Computed values

| Compound | Space group | Method | Remark | Result | expt. |
|---|---|---|---|---|---|
| CsCl-type CdSm | - | r2SCAN meta-GGA | 4f moments left out | largest atomic moment 0.21 μB; magnetisation 0.11 T; size of the spin polarisation at Fermi level 33 %; lead of parallel spins over the best other order 15 meV per magnetic atom | saturation moment per atom = 0.025 μB (polycrystal, 77 K, magnetization) |
| AlF$_6$LiMn | P$\bar{3}$1c | r2SCAN+rVV10 | - | largest atomic moment 4.29 μB; magnetisation 0.00 T; lead of parallel spins over the best other order -1 meV per magnetic atom | - |
| NiO$_6$Sr$_2$W | I4/m | r2SCAN meta-GGA | - | largest atomic moment 1.66 μB; magnetisation 0.00 T; lead of parallel spins over the best other order -24 meV per magnetic atom | ordered moment = 1.9 μB (for Ni, give or take 0.2, at 1.5 K, by neutron diffraction, on a powder) |
| MnFe4Ga | P-1 | r2SCAN meta-GGA | - | largest atomic moment 3.43 μB; magnetisation 2.15 T; size of the spin polarisation at Fermi level 42 %; lead of parallel spins over the best other order 59 meV per magnetic atom | - |
| CuF$_6$Sr$_2$ | Cmce | r2SCAN+U+rVV10 | the magnetic order is undecided | largest atomic moment 0.79 μB; magnetisation 0.09 T; lead of parallel spins over the best other order 0.0 meV per magnetic atom | - |
| kappa-AlCCo$_3$ | Pm$\bar{3}$m | r2SCAN meta-GGA | - | largest atomic moment 0.99 μB; magnetisation 0.65 T; size of the spin polarisation at Fermi level 5 %; lead of parallel spins over the best other order 19 meV per magnetic atom | - |
| Co$_5$GaS$_8$ | F$\bar{4}$3m | r2SCAN meta-GGA | - | largest atomic moment 1.79 μB | - |
| FeGa$_6$Ge$_2$ | P$\bar{6}$2m | r2SCAN meta-GGA | - | largest atomic moment 1.56 μB; magnetisation 0.00 T; size of the spin polarisation at Fermi level 0.00 %; lead of parallel spins over the best other order -23 meV per magnetic atom | - |
| Pr3NiSi3 | Imm2 | r2SCAN meta-GGA | 4f moments left out; the magnetic order is undecided | largest atomic moment 0.11 μB; magnetisation 0.05 T; size of the spin polarisation at Fermi level 27 % | - |
| magnesiochromite (Cr$_2$MgO$_4$) | - | GGA-PBEsol | - | largest atomic moment 2.29 μB; magnetisation 0.00 T; lead of parallel spins over the best other order -82 meV per magnetic atom | ordered moment = 2.63 μB (for Cr, 4.2 K) |
| CaO$_5$V$_2$ | Pmmn | r2SCAN+U+rVV10 | - | largest atomic moment 0.71 μB; magnetisation 0.00 T; lead of parallel spins over the best other order -16 meV per magnetic atom | - |
| Sr2FePtO6 | R-3 | HSE06 hybrid DFT | the magnetic order is undecided | largest atomic moment 3.98 μB; magnetisation 0.10 T; lead of parallel spins over the best other order -1 meV per magnetic atom | - |
| Al$_3$FeSc$_4$ | Im$\bar{3}$m | r2SCAN meta-GGA | - | largest atomic moment 2.21 μB; magnetisation 0.04 T; size of the spin polarisation at Fermi level 50 %; lead of parallel spins over the best other order 24 meV per magnetic atom | - |
| GeNV$_2$ | P6$_3$/mmc | r2SCAN meta-GGA | - | largest atomic moment 1.00 μB; magnetisation 0.00 T; size of the spin polarisation at Fermi level 0.00 %; lead of parallel spins over the best other order -45 meV per magnetic atom | - |
| HfMnSi | Pnma | r2SCAN meta-GGA | - | largest atomic moment 3.05 μB; magnetisation 0.00 T; size of the spin polarisation at Fermi level 0.00 %; lead of parallel spins over the best other order -64 meV per magnetic atom | - |
| Ti4C3Sb | R-3m | r2SCAN meta-GGA | the magnetic order is undecided | largest atomic moment 0.15 μB; magnetisation 0.06 T; size of the spin polarisation at Fermi level 38 %; lead of parallel spins over the best other order 2.7 meV per magnetic atom | - |
| Li$_5$S$_8$Ti$_3$ | R$\bar{3}$m | r2SCAN meta-GGA | the magnetic order is undecided | largest atomic moment 0.28 μB; magnetisation 0.05 T; size of the spin polarisation at Fermi level 93 %; lead of parallel spins over the best other order 1 meV per magnetic atom | - |
| O$_9$Re$_2$V | P4/ncc | r2SCAN+rVV10 | - | largest atomic moment 0.67 μB; magnetisation 0.00 T; lead of parallel spins over the best other order -13 meV per magnetic atom | - |
| Fe$_5$Li$_5$O$_{12}$Ti$_2$ | P1 | r2SCAN meta-GGA | - | largest atomic moment 3.69 μB; magnetisation 0.16 T; lead of parallel spins over the best other order -15 meV per magnetic atom | - |
| La3MnRuS7 | P21 | r2SCAN meta-GGA | - | largest atomic moment 4.21 μB; magnetisation 0.00 T; lead of parallel spins over the best other order -55 meV per magnetic atom | - |
| Al$_2$O$_7$V$_2$ | C2/c | r2SCAN+U | the magnetic order is undecided | largest atomic moment 0.77 μB; magnetisation 0.19 T; lead of parallel spins over the best other order 0.0 meV per magnetic atom | - |
| Fe$_2$Ni$_3$ | C2/m | r2SCAN meta-GGA | - | largest atomic moment 3.03 μB; magnetisation 1.67 T; size of the spin polarisation at Fermi level 59 %; lead of parallel spins over the best other order 88 meV per magnetic atom | Fe0.4Ni0.6 (alloy, Fm-3m): saturation moment per atom = 1.45 μB |
| Be$_2$CoFe | P4/mmm | r2SCAN meta-GGA | - | largest atomic moment 2.53 μB; magnetisation 0.00 T; size of the spin polarisation at Fermi level 0.00 %; lead of parallel spins over the best other order -9 meV per magnetic atom | - |
| monazite lanthanum chromate(V) | - | HSE06 hybrid DFT | - | largest atomic moment 0.76 μB; magnetisation 0.14 T; lead of parallel spins over the best other order 0.0 meV per magnetic atom | - |